Simulation summary

Formula  Symmetry  Method  Result  expt.
Na₂HgOBr₂  Cmcm  r²SCAN+rVV10  theoretical spin-orbit-corrected direct band-gap energy 3.22 eV  -
Bi2HgIrO8  Cmmm  HSE06  maximum absolute local magnetic moment on Ir (atomic-sphere integration) 0.91 μ_B; maximum absolute local magnetic moment on O (atomic-sphere integration) 0.16 μ_B  -
Ti₄Zn₃Al₂  C2/m  r2SCAN  maximum spin moment within an atomic sphere 0.85 μ_B  -
ZnV₂O₆  P3̄1m  HSE06  theoretical band-gap energy 2.75 eV  ZnV2O6 (C2/m): band gap 2.09 eV (powder, diffuse reflectance)
C₁₄H₁₄N₂S₃  P1̄  r²SCAN+rVV10  average volume per atom 10.4 Å3/atom  -
Y4RuAl  C2/c  r2SCAN  average QTAIM atomic volume of Y 21.6 Å3; average QTAIM atomic volume of Ru 31.9 Å3; average QTAIM atomic volume of Al 43.1 Å3  -
Cs₄KZn₃F₁₂  Im3̄m  r2SCAN  Zn 3d projected DOS at the Fermi level (states/eV per Zn atom) 0.55; F 2p projected DOS at the Fermi level (states/eV per F atom) 0.32  -
CsAcVS₄  P2₁/m  r²SCAN+rVV10  formation energy relative to the convex hull 48 meV atom⁻¹; cohesive energy (E_coh) 4.85 eV/atom; mass per unit volume 4.29 g cm⁻³; spin-orbit-corrected formation energy per atom -1.729 eV/atom  -
Hf₅RuRh₄  P4/mmm  r2SCAN  Hf–Ru nearest-neighbor distance 2.80 angstrom; Hf–Rh nearest-neighbor distance 2.81 angstrom  -
Cd(IO3)2  P212121  HSE06  theoretical direct gap E_g^dir 4.79 eV; theoretical band gap in the presence of spin-orbit coupling 4.59 eV; theoretical spin-orbit-corrected direct band-gap energy 4.72 eV  -
PtTi₃N₂  P6₃/mmc  r2SCAN  interband ε_2 at 3 eV 10; interband ε_2 at 5 eV 9.0  -
BaCu₂Al₃  Cmcm  r2SCAN  elastic modulus c44 68.6 GPa; elastic modulus c55 58.2 GPa; elastic modulus c66 47.2 GPa  -